Calculated properties

ReWTaAsP₂ (No. 8) by MACE-MPA-0 (machine-learned potential) => V/N 14.9 Å³ per atom
YGaN2 (Pmc21) by DFT (PBE) => V/N 14.7 Å³ per atom
AgCrSSe (R3m) by PET-OMat-S (machine-learned potential) => V/N 20.0 Å³ per atom
Sc₂MgGeO₆ (No. 14), at 5 GPa by r2SCAN meta-GGA => V/N 9.7 Å³ per atom
MgCaAsI (No. 25), +1% biaxial strain in the (001) plane by DFT (PBEsol) => V/N 36.0 Å³ per atom
NiCoNb₂ (No. 47) by PET-OMat-S (machine-learned potential) => V/N 14.3 Å³ per atom
InGaAl4N6 (Cm), -2.25% uniaxial strain along [100] by PET-MAD-S 1.6 (machine-learned potential) => V/N 11.3 Å³ per atom
15R-SiC by DFT-LDA => V/N 10.2 Å³ per atom; vs lab value: SiC (P3m1): volume = 10.33 Å³/atom (diffraction)